Relaxed structures from a DFT study of Au on La's site in La2O3 (P-3m1)

They can include metastable forms and reference structures, such as a clean host or a free molecule. Learned potentials proposed many of the starting structures, and made any amorphous part.

A periodic cell (AuLa23O36, charge -3, net moment 1 μB), relaxed in DD-RSH-CAM with forces of up to 0.10 eV/Å left:
60
Lattice="7.8705 0 -6.1266 -3.9353 6.8161 -6.1266 3.9353 6.8161 6.1266" pbc="T T T"
O 1.959 5.634 -8.324
O 5.962 5.674 -8.208
La 1.925 7.892 -7.676
La 6.001 7.948 -7.67
La 3.945 4.51 -7.625
O 3.947 9.095 -7.46
O 5.469 3.444 -6.205
O 0 6.752 -6.179
O 3.86 6.539 -6.042
O 6.204 10.296 -6.041
Au 7.906 2.296 -5.056
La 3.948 9.093 -4.806
La 3.964 2.24 -4.558
La 5.845 5.602 -4.618
La -1.934 5.721 -4.558
La 1.97 5.695 -4.633
La 7.878 9.083 -4.631
La -0.029 9.197 -4.618
La 6.025 12.489 -4.617
O 5.867 7.924 -4.096
O 1.974 8.016 -4.096
O 4.002 11.341 -4.096
O 0.014 4.531 -3.916
O 3.892 4.497 -3.897
O 7.956 11.344 -3.894
O 5.759 1.025 -3.842
O 7.855 4.744 -3.839
O -1.776 7.884 -3.839
O 3.946 9.095 -2.303
O 0.011 2.281 -2.174
O 5.878 5.732 -2.199
O 1.934 5.76 -2.247
O 7.841 9.018 -2.244
O 0.069 9.104 -2.199
O 2.065 12.505 -2.243
O 3.908 2.244 -2.082
O 9.837 5.74 -2.081
La 2.012 7.985 -1.577
La 5.873 7.972 -1.579
La 3.958 11.323 -1.579
La 1.935 1.09 -1.47
La 0.077 4.543 -1.47
La 3.915 4.573 -1.499
La 7.85 4.633 -1.545
La 9.827 8.025 -1.464
La 0.044 11.385 -1.498
O 2.228 3.786 -0.081
O 0.082 6.85 -0.052
O 3.966 6.936 -0.05
O 7.823 6.868 -0.054
O 2.068 10.155 -0.051
O 5.805 10.19 -0.053
O 0.199 13.238 -0.077
O 5.713 3.633 0.08
La 5.928 5.687 1.496
La 3.947 9.095 1.528
La 1.937 5.692 1.572
O 3.929 4.625 2.23
O 1.993 7.974 2.214
O 5.895 7.962 2.21

A periodic cell (AuLa23O36, charge -4), relaxed in DD-RSH-CAM with forces of up to 0.10 eV/Å left:
60
Lattice="7.8705 0 -6.1266 -3.9353 6.8161 -6.1266 3.9353 6.8161 6.1266" pbc="T T T"
O 1.917 5.619 -8.358
O 5.831 5.615 -8.058
La 1.939 7.863 -7.702
La 6.121 7.888 -7.71
La 3.855 4.47 -7.61
O 3.962 9.078 -7.396
O -0.025 6.719 -6.262
O 5.406 3.301 -6.201
O 3.687 6.482 -6.033
O 6.195 10.369 -5.997
La 3.978 9.156 -4.878
La 5.702 5.582 -4.669
La 7.878 9.131 -4.666
La 3.915 2.228 -4.562
La 1.832 5.799 -4.599
La 0.006 9.134 -4.586
La 6.005 12.505 -4.626
La -1.855 5.706 -4.521
Au 8.686 1.831 -4.335
O 5.851 7.908 -4.203
O 2.044 8.123 -4.138
O 3.945 11.378 -4.097
O 7.732 4.721 -3.988
O 5.734 1.048 -3.863
O -0.007 4.409 -3.918
O 3.803 4.472 -3.915
O 7.973 11.391 -3.91
O -0.44 7.108 -3.428
O 5.806 5.71 -2.278
O 1.979 5.789 -2.258
O 7.78 9.019 -2.312
O 3.927 9.103 -2.325
O 9.703 5.7 -2.189
O 0.049 9.282 -2.166
O 1.979 12.515 -2.233
O 3.89 2.228 -2.068
O -0.051 2.288 -2.093
La 7.763 4.587 -1.66
La 1.942 8.01 -1.662
La 5.825 7.961 -1.624
La 3.902 11.323 -1.599
La 1.885 1.127 -1.467
La 3.868 4.544 -1.509
La 0.077 4.598 -1.544
La 9.779 8.007 -1.466
La -0.061 11.486 -1.54
O 2.039 3.787 -0.23
O 0.108 6.947 -0.141
O 3.972 6.935 -0.072
O 7.728 6.853 -0.093
O 5.751 10.115 -0.122
O 2.078 10.207 -0.005
O 5.685 3.653 0.05
La 1.849 5.67 1.509
La 5.877 5.694 1.472
La 3.905 9.037 1.481
O 3.857 4.635 2.151
O 1.963 7.947 2.193
O 5.842 7.961 2.24
O 3.827 6.605 5.911

A periodic cell (AuLa23O36, charge +1, net moment 1 μB), relaxed in DD-RSH-CAM:
60
Lattice="7.8705 0 -6.1266 -3.9353 6.8161 -6.1266 3.9353 6.8161 6.1266" pbc="T T T"
O 4.021 9.133 -8.547
O 1.994 5.725 -8.264
O 5.924 5.661 -8.303
La 1.973 8.02 -7.755
La 3.882 4.611 -7.677
La 5.951 7.944 -7.632
O 5.735 3.467 -6.207
O 4.084 6.903 -6.151
O 5.855 10.135 -6.228
O 2.122 10.177 -6.21
O 1.964 3.446 -6.095
O 0.043 6.765 -6.071
O 7.831 6.923 -6.114
La 0.114 9.036 -4.654
La -1.99 5.619 -4.62
La 1.929 5.667 -4.597
La 5.88 5.797 -4.596
La 3.989 9.11 -4.6
La 7.914 9.106 -4.576
La 5.925 12.585 -4.613
La 3.85 2.301 -4.499
Au 8.729 2.757 -4.213
O 7.804 4.495 -4.194
O -1.987 7.935 -4.107
O 3.983 11.377 -3.951
O 5.644 1.096 -3.909
O 0.001 4.538 -3.911
O 3.953 4.598 -3.925
O 2.034 7.919 -3.949
O 5.95 7.999 -3.885
O 7.852 11.372 -3.92
O 9.793 5.629 -2.311
O 0.029 9.026 -2.275
O 5.938 5.707 -2.196
O 1.989 12.481 -2.181
O -0.023 2.271 -2.126
O 1.965 5.639 -2.07
O 3.955 9.108 -2.139
O 7.935 9.126 -2.1
O 3.841 2.339 -2.018
La -0.02 11.336 -1.579
La -0.001 4.53 -1.494
La 4.015 4.623 -1.53
La 7.88 4.557 -1.494
La 9.864 7.847 -1.495
La 1.992 7.97 -1.524
La 5.95 7.997 -1.486
La 3.958 11.381 -1.525
La 1.871 1.081 -1.419
O -0.092 13.318 -0.223
O 7.874 6.726 -0.077
O 3.938 6.836 0.004
O 1.943 10.22 0.057
O 1.802 3.296 0.22
La 2.028 5.741 1.464
La 5.958 5.699 1.546
La 3.93 9.095 1.546
O 3.982 4.523 2.046
O 1.987 7.945 2.197
O 5.872 7.948 2.227

A periodic cell (AuLa23O36, charge +1, net moment 1 μB), relaxed in DD-RSH-CAM with forces of up to 0.14 eV/Å left:
60
Lattice="7.8705 0 -6.1266 -3.9353 6.8161 -6.1266 3.9353 6.8161 6.1266" pbc="T T T"
O 4.036 9.168 -8.534
O 5.933 5.71 -8.361
O 1.931 5.7 -8.281
La 2.019 7.985 -7.783
La 3.937 4.564 -7.674
La 5.908 7.923 -7.638
O 5.634 3.551 -6.322
O 4.02 6.942 -6.245
O 2.099 10.199 -6.173
O 5.868 10.158 -6.22
O 1.91 3.426 -6.102
O 0.017 6.77 -6.06
O 7.836 6.885 -6.124
La 0.105 9.026 -4.688
La 3.961 2.327 -4.594
La -1.937 5.606 -4.61
La 1.906 5.626 -4.59
La 5.891 5.682 -4.631
La 3.936 9.069 -4.614
La 7.852 9.089 -4.618
La 5.848 12.517 -4.551
Au 8.748 2.801 -4.19
O -2.038 7.94 -4.162
O 7.907 4.577 -4.048
O 1.993 7.888 -3.955
O 5.887 7.933 -3.958
O 7.854 11.387 -3.993
O 5.706 1.057 -3.947
O -0.016 4.503 -3.909
O 3.931 4.6 -3.927
O 3.921 11.355 -3.936
O 0.002 9.026 -2.282
O 5.934 5.674 -2.203
O 9.902 5.724 -2.166
O 3.92 9.073 -2.158
O 7.82 9.093 -2.215
O 0.007 2.257 -2.127
O 1.947 5.621 -2.078
O 1.926 12.517 -2.137
O 3.911 2.339 -2.04
La 0.004 11.228 -1.6
La 1.977 1.147 -1.498
La 4 4.608 -1.536
La 7.914 4.608 -1.475
La 1.965 7.925 -1.525
La 5.905 7.965 -1.531
La 9.779 8.058 -1.489
La 3.927 11.35 -1.502
La -0.065 4.504 -1.44
O 7.834 6.777 -0.071
O -0.06 13.5 -0.116
O 3.934 6.811 0.044
O 1.917 10.232 -0.017
O 1.813 3.344 0.24
La 5.925 5.702 1.549
La 2.06 5.788 1.537
La 3.976 9.082 1.55
O 3.973 4.502 2.112
O 1.97 8.003 2.2
O 5.942 7.965 2.21

A periodic cell (AuLa23O36, charge +4), relaxed in HSE06:
60
Lattice="7.8705 0 -6.1266 -3.9353 6.8161 -6.1266 3.9353 6.8161 6.1266" pbc="T T T"
O 5.407 8.083 -9.906
O 5.864 5.467 -8.328
O 1.784 5.817 -8.288
La 3.721 4.648 -7.692
La 5.912 7.623 -7.543
La 1.858 8.039 -7.487
O 5.189 9.701 -6.586
O 3.833 6.941 -6.378
O 2.049 3.449 -6.181
O 7.798 6.517 -6.175
O -0.184 6.978 -6.126
O 6.397 3.138 -5.955
O 7.795 0.515 -5.943
O 6.138 10.591 -5.94
Au 7.859 2.246 -4.836
La 3.98 2.302 -4.61
La -2.051 5.623 -4.622
La 1.968 5.616 -4.615
La 6.107 5.587 -4.561
La 7.904 9.158 -4.565
La -0.249 8.904 -4.523
La 3.865 9.065 -4.54
La 5.854 12.723 -4.508
O -0.029 4.555 -4.09
O 4.07 4.586 -4.094
O 1.885 7.906 -3.976
O 5.92 7.956 -4.021
O 3.894 11.379 -3.976
O 7.736 11.466 -3.958
O 6.3 1.46 -3.767
O 7.92 4.039 -3.805
O 0.003 2.218 -2.402
O 9.93 5.687 -2.252
O 3.876 2.329 -2.217
O 2.023 5.542 -2.194
O 6.046 5.764 -2.222
O 7.928 9.171 -2.165
O 1.831 12.493 -2.208
O -0.083 8.888 -2.137
O 3.884 9.07 -2.073
La 1.923 1.141 -1.597
La 0.015 4.414 -1.591
La 4.123 4.612 -1.603
La 5.944 8.05 -1.555
La 9.891 7.963 -1.597
La 0.006 11.171 -1.65
La 1.957 7.801 -1.534
La 3.818 11.381 -1.544
La 7.934 4.72 -1.39
O 6.052 3.418 -0.266
O 3.915 6.642 -0.032
O 8.077 6.849 -0.029
O 1.792 10.37 0.013
O 1.523 3.046 0.178
La 3.939 9.056 1.406
La 1.981 5.596 1.5
La 5.843 5.663 1.494
O 3.915 4.353 2.041
O 1.931 7.888 2.015
O 5.967 7.938 2.023

A periodic cell (AuLa23O36, charge +3, atomic moments summing to 0.9 μB), relaxed in HSE06 with forces of up to 0.29 eV/Å left:
60
Lattice="7.8705 0 -6.1266 -3.9353 6.8161 -6.1266 3.9353 6.8161 6.1266" pbc="T T T"
O 3.896 9.071 -8.595
O 1.863 5.831 -8.463
O 5.87 5.666 -8.317
La 3.845 4.584 -7.693
La 5.865 7.864 -7.618
La 1.975 7.938 -7.46
O 5.488 3.542 -6.235
O 3.895 6.915 -6.21
O 2.017 10.085 -6.154
O 7.847 13.54 -6.151
O 0.155 6.856 -6.102
O 7.7 6.856 -6.128
O 5.726 10.22 -6.085
O 2.026 3.495 -6.016
O 7.136 0.755 -5.404
La 3.833 2.427 -4.706
La 5.753 12.31 -4.665
La -1.972 5.564 -4.562
La 5.855 5.661 -4.614
La 0.076 9.039 -4.558
La 7.774 9.051 -4.624
La 1.906 5.645 -4.473
La 3.88 9.06 -4.52
Au 8.748 2.74 -4.195
O 7.868 4.516 -4.101
O -2 7.887 -4.075
O 7.809 11.35 -4.026
O -0.041 4.527 -3.861
O 5.814 7.904 -3.92
O 3.815 11.332 -3.893
O 3.91 4.634 -3.843
O 1.961 7.891 -3.815
O 4.03 2.256 -2.253
O 7.744 9.096 -2.233
O -0.036 2.26 -2.107
O 5.962 5.659 -2.103
O 9.823 5.7 -2.127
O -0.05 9.044 -2.15
O 3.908 9.107 -2.052
O 1.904 12.589 -2.072
O 1.925 5.585 -1.96
La -0.005 11.27 -1.567
La 2.008 1.226 -1.542
La 7.876 4.484 -1.534
La 4.008 4.551 -1.493
La 5.835 7.953 -1.518
La 9.695 8.073 -1.543
La 3.885 11.417 -1.488
La -0.107 4.501 -1.378
La 1.936 7.914 -1.43
O 1.932 10.288 0
O 3.939 6.781 0.076
O 8.006 6.952 0.192
O 1.903 3.285 0.254
La 2.048 5.742 1.552
La 5.88 5.769 1.572
La 3.901 9.108 1.561
O 1.909 7.981 2.137
O 3.973 4.521 2.181
O 5.878 8.023 2.191

A periodic cell (AuLa23O36, charge +2), relaxed in HSE06 with forces of up to 0.29 eV/Å left:
60
Lattice="7.8705 0 -6.1266 -3.9353 6.8161 -6.1266 3.9353 6.8161 6.1266" pbc="T T T"
O 3.897 9.081 -8.588
O 1.887 5.843 -8.459
O 5.852 5.695 -8.318
La 3.856 4.566 -7.681
La 5.879 7.906 -7.61
La 1.978 7.951 -7.468
O 5.476 3.612 -6.175
O 3.894 6.942 -6.184
O 2.024 10.1 -6.151
O 0.17 6.863 -6.099
O 7.702 6.872 -6.127
O 5.745 10.222 -6.121
O 2.035 3.504 -5.998
O 7.009 0.715 -5.418
La 3.819 2.432 -4.69
La 5.825 12.352 -4.693
La -2.041 5.611 -4.586
La 5.829 5.655 -4.626
La 7.816 9.027 -4.581
La 1.884 5.664 -4.473
La 0.094 9.065 -4.545
La 3.913 9.083 -4.518
Au 8.742 2.736 -4.198
O 7.842 4.507 -4.139
O -1.966 7.908 -4.056
O 7.811 11.306 -3.987
O -0.075 4.557 -3.877
O 5.839 7.914 -3.906
O 3.854 11.344 -3.896
O 3.873 4.616 -3.837
O 1.987 7.916 -3.809
O 4.008 2.245 -2.244
O 9.779 5.662 -2.187
O 7.806 9.053 -2.17
O -0.032 2.287 -2.109
O 5.928 5.639 -2.142
O -0.032 9.062 -2.149
O 1.943 12.578 -2.096
O 1.905 5.602 -1.961
O 3.938 9.114 -2.049
La -0.01 11.314 -1.555
La 1.962 1.197 -1.499
La 3.983 4.548 -1.49
La 7.862 4.5 -1.534
La 5.876 7.922 -1.504
La 9.786 7.977 -1.451
La 3.908 11.42 -1.504
La -0.128 4.527 -1.389
La 1.955 7.943 -1.423
O -0.053 13.42 -0.114
O 3.954 6.771 0.038
O 1.936 10.277 0.005
O 7.869 6.842 0.123
O 1.903 3.272 0.25
La 2.035 5.73 1.538
La 5.915 5.767 1.561
La 3.892 9.129 1.566
O 1.95 7.959 2.134
O 3.975 4.542 2.174
O 5.866 8.029 2.203

A periodic cell (AuLa23O36), relaxed in HSE06:
60
Lattice="7.8705 0 -6.1266 -3.9353 6.8161 -6.1266 3.9353 6.8161 6.1266" pbc="T T T"
O 4.016 9.142 -8.529
O 5.912 5.732 -8.369
O 1.97 5.709 -8.281
La 1.981 7.979 -7.752
La 3.953 4.548 -7.653
La 5.946 7.944 -7.634
O 5.673 3.624 -6.279
O 4.043 6.915 -6.176
O 5.863 10.141 -6.219
O 2.09 10.175 -6.16
O 1.927 3.43 -6.092
O 0.038 6.774 -6.082
O 7.836 6.889 -6.129
La -2.009 5.631 -4.653
La 0.124 9.059 -4.662
La 3.923 2.32 -4.567
La 1.897 5.651 -4.584
La 5.857 5.678 -4.635
La 3.977 9.077 -4.616
La 7.883 9.068 -4.593
La 5.942 12.555 -4.602
Au 8.743 2.793 -4.193
O 7.858 4.561 -4.072
O -1.987 7.951 -4.134
O 7.863 11.329 -3.956
O 3.984 11.36 -3.973
O 5.684 1.079 -3.929
O -0.031 4.525 -3.918
O 3.903 4.591 -3.901
O 2.014 7.907 -3.947
O 5.917 7.938 -3.929
O 0.023 9.034 -2.273
O 5.911 5.665 -2.17
O 9.813 5.687 -2.24
O 3.945 9.088 -2.161
O 7.871 9.058 -2.162
O 2.005 12.48 -2.193
O -0.004 2.266 -2.115
O 1.929 5.636 -2.067
O 3.866 2.323 -2.023
La -0.009 11.346 -1.557
La 3.963 4.601 -1.508
La 7.891 4.587 -1.476
La 1.977 7.955 -1.515
La 5.919 7.957 -1.511
La 3.968 11.358 -1.528
La 1.895 1.075 -1.43
La -0.101 4.52 -1.439
La 9.849 7.96 -1.44
O -0.011 13.324 -0.188
O 7.852 6.761 -0.066
O 3.924 6.832 0.013
O 1.949 10.207 0.006
O 1.823 3.352 0.226
La 5.97 5.705 1.537
La 2.04 5.774 1.507
La 3.954 9.102 1.541
O 3.981 4.542 2.079
O 1.993 7.98 2.205
O 5.907 7.956 2.207

A periodic cell (AuLa23O36, charge -1, atomic moments summing to 0.9 μB), relaxed in HSE06:
60
Lattice="7.8705 0 -6.1266 -3.9353 6.8161 -6.1266 3.9353 6.8161 6.1266" pbc="T T T"
O 1.979 5.674 -8.3
O 5.927 5.732 -8.343
O 3.962 9.113 -8.196
La 1.966 7.942 -7.741
La 5.947 7.954 -7.655
La 3.967 4.534 -7.649
O 5.678 3.588 -6.283
O 0.042 6.752 -6.117
O 4.001 6.797 -6.113
O 5.96 10.172 -6.146
O 1.979 10.251 -6.088
La 0.091 9.117 -4.66
La 3.965 9.08 -4.655
La 3.939 2.275 -4.575
La -1.982 5.648 -4.639
La 1.916 5.67 -4.61
La 5.826 5.657 -4.633
La 7.875 9.067 -4.602
La 5.961 12.525 -4.615
Au 8.71 2.78 -4.193
O -1.948 7.927 -4.118
O 7.832 4.604 -4.046
O 2 7.941 -3.99
O 5.903 7.933 -3.957
O 3.98 11.353 -3.996
O 5.728 1.058 -3.941
O -0.021 4.52 -3.917
O 3.882 4.543 -3.916
O 7.897 11.329 -3.948
O 0.018 9.056 -2.262
O 1.922 5.687 -2.151
O 5.877 5.667 -2.169
O 9.793 5.694 -2.2
O 7.858 9.047 -2.167
O 3.94 9.084 -2.211
O 2.017 12.486 -2.189
O 0.005 2.27 -2.1
O 3.897 2.277 -2.09
La 3.896 4.558 -1.503
La 7.852 4.589 -1.507
La 1.974 7.963 -1.536
La 5.9 7.951 -1.525
La 3.966 11.347 -1.538
La -0.012 11.365 -1.535
La 1.919 1.093 -1.435
La -0.05 4.528 -1.441
La 9.851 7.969 -1.434
O -0.003 13.338 -0.178
O 2.058 3.514 -0.012
O 7.827 6.784 -0.047
O 0.001 6.897 -0.017
O 3.9 6.852 0.007
O 1.979 10.19 -0.008
O 5.833 10.218 0.008
La 5.953 5.692 1.53
La 2.013 5.755 1.522
La 3.949 9.095 1.538
O 3.962 4.58 2.146
O 1.994 7.98 2.224
O 5.896 7.954 2.211

A periodic cell (AuLa23O36, charge -2), relaxed in HSE06:
60
Lattice="7.8705 0 -6.1266 -3.9353 6.8161 -6.1266 3.9353 6.8161 6.1266" pbc="T T T"
O 1.951 5.617 -8.323
O 5.946 5.706 -8.3
La 1.916 7.87 -7.695
La 5.957 7.931 -7.656
La 3.957 4.485 -7.64
O 3.905 9.058 -7.308
O 5.614 3.442 -6.28
O -0.018 6.748 -6.167
O 6.193 10.293 -6.088
O 3.918 6.477 -6.048
La 3.935 9.08 -4.786
La 5.794 5.608 -4.659
La 1.953 5.652 -4.665
La 0.013 9.176 -4.683
La 3.987 2.211 -4.582
La -1.968 5.645 -4.632
La 7.873 9.075 -4.647
La 5.998 12.494 -4.631
Au 8.643 2.715 -4.067
O 5.86 7.925 -4.081
O 1.964 7.98 -4.114
O 3.971 11.326 -4.089
O 7.778 4.526 -3.983
O -1.999 7.897 -4.012
O 5.82 1.047 -3.882
O -0.015 4.497 -3.948
O 3.881 4.463 -3.925
O 7.939 11.33 -3.921
O 1.915 5.749 -2.269
O 0.009 9.045 -2.273
O 3.918 9.066 -2.265
O 5.9 5.699 -2.218
O 9.753 5.69 -2.193
O 7.828 8.999 -2.237
O 2.02 12.476 -2.238
O 3.917 2.216 -2.124
O 0 2.252 -2.131
La 1.971 7.965 -1.597
La 5.867 7.953 -1.581
La 3.937 11.309 -1.588
La 1.93 1.086 -1.481
La 0.031 4.516 -1.49
La 3.887 4.545 -1.527
La 7.829 4.593 -1.508
La 9.832 7.97 -1.469
La -0.025 11.364 -1.531
O 2.133 3.665 -0.219
O 0.034 13.325 -0.166
O 7.855 6.799 -0.051
O 5.807 10.171 -0.065
O 0.024 6.842 -0.05
O 3.898 6.861 -0.027
O 1.99 10.188 -0.038
O 5.652 3.607 0.088
La 1.953 5.704 1.508
La 5.902 5.671 1.489
La 3.942 9.068 1.499
O 3.896 4.604 2.184
O 1.994 7.95 2.188
O 5.891 7.951 2.186

A periodic cell (AuLa23O36, charge -3, atomic moments summing to 0.7 μB), relaxed in HSE06 with forces of up to 0.11 eV/Å left:
60
Lattice="7.8705 0 -6.1266 -3.9353 6.8161 -6.1266 3.9353 6.8161 6.1266" pbc="T T T"
O 1.961 5.637 -8.317
O 5.96 5.672 -8.211
La 1.932 7.902 -7.677
La 5.99 7.945 -7.668
La 3.946 4.512 -7.618
O 3.948 9.098 -7.472
O 5.489 3.448 -6.212
O -0.003 6.764 -6.168
O 3.867 6.545 -6.041
O 6.198 10.299 -6.041
Au 7.908 2.296 -5.101
La 3.951 9.093 -4.801
La 3.971 2.238 -4.565
La 5.849 5.597 -4.619
La -1.935 5.727 -4.563
La 1.969 5.69 -4.634
La 7.881 9.082 -4.629
La -0.033 9.193 -4.619
La 6.023 12.491 -4.62
O 5.875 7.923 -4.089
O 1.972 8.01 -4.092
O 3.994 11.347 -4.092
O 0.011 4.531 -3.926
O 3.893 4.493 -3.897
O 7.957 11.346 -3.894
O 5.776 1.033 -3.849
O 7.855 4.726 -3.844
O -1.795 7.893 -3.844
O 3.948 9.095 -2.292
O 0.011 2.281 -2.187
O 5.877 5.728 -2.191
O 1.934 5.758 -2.241
O 7.844 9.02 -2.235
O 0.065 9.104 -2.193
O 2.063 12.509 -2.237
O 3.909 2.244 -2.087
O 9.839 5.738 -2.086
La 2.006 7.982 -1.569
La 5.882 7.968 -1.57
La 3.956 11.331 -1.569
La 1.932 1.1 -1.462
La 0.074 4.535 -1.462
La 3.913 4.571 -1.493
La 7.856 4.627 -1.543
La 9.835 8.023 -1.456
La 0.043 11.386 -1.493
O 2.221 3.769 -0.085
O 3.957 6.924 -0.051
O 5.819 10.19 -0.052
O 0.186 13.252 -0.082
O 0.073 6.842 -0.044
O 7.834 6.862 -0.045
O 2.059 10.168 -0.05
O 5.714 3.624 0.081
La 5.923 5.693 1.493
La 3.946 9.095 1.52
La 1.933 5.69 1.566
O 3.927 4.627 2.23
O 1.996 7.972 2.205
O 5.896 7.966 2.199

A periodic cell (AuLa23O36, charge -4), relaxed in HSE06 with forces of up to 0.12 eV/Å left:
60
Lattice="7.8705 0 -6.1266 -3.9353 6.8161 -6.1266 3.9353 6.8161 6.1266" pbc="T T T"
O 1.922 5.625 -8.357
O 5.824 5.613 -8.07
La 1.941 7.873 -7.701
La 6.107 7.886 -7.713
La 3.858 4.463 -7.611
O 3.968 9.074 -7.42
O -0.032 6.726 -6.259
O 5.436 3.305 -6.202
O 3.698 6.493 -6.032
O 6.176 10.378 -6.003
La 3.978 9.157 -4.88
La 5.715 5.574 -4.679
La 7.88 9.13 -4.674
La 3.923 2.228 -4.566
La 1.828 5.798 -4.594
La -0.01 9.134 -4.593
La 6.002 12.52 -4.635
La -1.864 5.716 -4.526
Au 8.696 1.82 -4.34
O 5.855 7.906 -4.203
O 2.039 8.128 -4.136
O 3.943 11.383 -4.094
O 7.733 4.686 -3.993
O 5.761 1.069 -3.868
O -0.012 4.408 -3.916
O 3.8 4.475 -3.92
O 7.968 11.39 -3.92
O -0.436 7.104 -3.424
O 5.811 5.703 -2.279
O 7.793 9.015 -2.311
O 3.926 9.103 -2.323
O 9.705 5.704 -2.197
O 1.971 5.783 -2.246
O 0.033 9.289 -2.161
O 1.976 12.528 -2.225
O 3.89 2.227 -2.071
O -0.051 2.289 -2.092
La 7.772 4.578 -1.659
La 1.93 8.01 -1.657
La 5.834 7.956 -1.624
La 3.901 11.333 -1.592
La 3.866 4.543 -1.505
La 0.062 4.59 -1.528
La 9.791 8.002 -1.453
La -0.059 11.493 -1.535
La 1.882 1.142 -1.447
O 2.035 3.762 -0.222
O 0.095 6.928 -0.133
O 3.957 6.925 -0.069
O 7.751 6.856 -0.085
O 5.763 10.105 -0.121
O 5.692 3.646 0.042
O 2.063 10.215 -0.01
La 1.845 5.663 1.506
La 5.874 5.698 1.471
La 3.903 9.037 1.485
O 3.857 4.635 2.149
O 1.96 7.944 2.187
O 5.844 7.963 2.241
O 3.822 6.628 5.911

A periodic cell (AuLa23O36, charge +1, atomic moments summing to 0.8 μB), relaxed in HSE06 with forces of up to 0.13 eV/Å left:
60
Lattice="7.8705 0 -6.1266 -3.9353 6.8161 -6.1266 3.9353 6.8161 6.1266" pbc="T T T"
O 4.013 9.133 -8.547
O 2 5.719 -8.258
O 5.919 5.669 -8.302
La 3.893 4.602 -7.662
La 1.976 8.017 -7.748
La 5.952 7.945 -7.632
O 5.724 3.473 -6.206
O 5.861 10.146 -6.226
O 2.127 10.182 -6.206
O 1.964 3.44 -6.094
O 0.045 6.763 -6.077
O 4.072 6.909 -6.15
O 7.83 6.926 -6.117
La 0.118 9.039 -4.664
La -1.988 5.61 -4.626
La 1.929 5.668 -4.597
La 5.873 5.792 -4.604
La 3.991 9.114 -4.599
La 7.912 9.095 -4.577
La 5.932 12.589 -4.612
La 3.864 2.306 -4.503
Au 8.735 2.757 -4.22
O 7.785 4.491 -4.219
O -1.983 7.921 -4.117
O 2.036 7.921 -3.952
O 3.986 11.383 -3.953
O 5.664 1.104 -3.912
O 0.001 4.535 -3.912
O 3.949 4.604 -3.924
O 5.947 8 -3.885
O 7.853 11.363 -3.92
O 9.782 5.637 -2.31
O 0.029 9.028 -2.278
O 5.936 5.708 -2.191
O 1.991 12.48 -2.176
O -0.019 2.272 -2.123
O 1.958 5.631 -2.064
O 3.951 9.104 -2.132
O 7.937 9.118 -2.095
O 3.848 2.333 -2.016
La -0.022 11.34 -1.588
La -0.018 4.527 -1.477
La 4.01 4.616 -1.525
La 7.878 4.563 -1.492
La 9.872 7.861 -1.479
La 1.99 7.959 -1.52
La 5.947 7.995 -1.479
La 3.956 11.377 -1.52
La 1.87 1.081 -1.415
O -0.092 13.321 -0.219
O 7.875 6.739 -0.067
O 3.941 6.833 0.008
O 1.938 10.213 0.044
O 1.814 3.302 0.198
La 2.022 5.742 1.458
La 5.956 5.699 1.546
La 3.935 9.093 1.544
O 3.977 4.525 2.04
O 1.992 7.944 2.197
O 5.879 7.947 2.223

A periodic cell (AuLa23O36, charge +4), relaxed in DD-RSH-CAM:
60
Lattice="7.8705 0 -6.1266 -3.9353 6.8161 -6.1266 3.9353 6.8161 6.1266" pbc="T T T"
O 5.414 8.037 -9.917
O 5.881 5.446 -8.286
O 1.782 5.826 -8.256
La 3.712 4.636 -7.695
La 5.918 7.616 -7.538
La 1.842 8.032 -7.466
O 5.112 9.685 -6.687
O 3.908 6.831 -6.362
O 2.038 3.42 -6.188
O 7.852 6.534 -6.133
O -0.16 7.066 -6.136
O 7.74 0.53 -5.983
O 6.063 10.516 -5.985
O 6.394 3.139 -5.915
Au 7.853 2.22 -4.832
La 3.991 2.267 -4.609
La -2.06 5.614 -4.594
La 1.996 5.617 -4.611
La 6.071 5.587 -4.595
La 3.865 9.092 -4.552
La 7.92 9.144 -4.579
La -0.268 8.915 -4.507
La 5.83 12.702 -4.505
O 4.052 4.53 -4.078
O -0.012 4.607 -4.069
O 5.899 8.008 -4.054
O 1.892 7.908 -4.012
O 7.719 11.489 -3.953
O 3.872 11.35 -3.934
O 6.298 1.393 -3.783
O 7.936 3.995 -3.797
O 0.047 2.283 -2.41
O 6.05 5.815 -2.306
O 3.938 2.297 -2.224
O 2.056 5.564 -2.205
O 9.92 5.713 -2.226
O 7.916 9.15 -2.222
O 1.85 12.518 -2.186
O -0.089 8.92 -2.103
O 3.856 9.1 -2.076
La 1.946 1.15 -1.595
La 0.043 4.435 -1.582
La 4.148 4.616 -1.62
La 1.962 7.797 -1.55
La 9.911 7.981 -1.61
La 5.926 8.062 -1.588
La -0.005 11.192 -1.628
La 3.812 11.389 -1.542
La 7.912 4.75 -1.417
O 5.999 3.517 -0.261
O 3.93 6.574 -0.081
O 8.038 6.821 -0.01
O 1.759 10.373 0.088
O 1.542 3.009 0.214
La 3.964 9.091 1.417
La 1.988 5.606 1.518
La 5.828 5.656 1.495
O 2.005 7.895 2.045
O 5.966 7.926 2.002
O 3.912 4.362 2.089
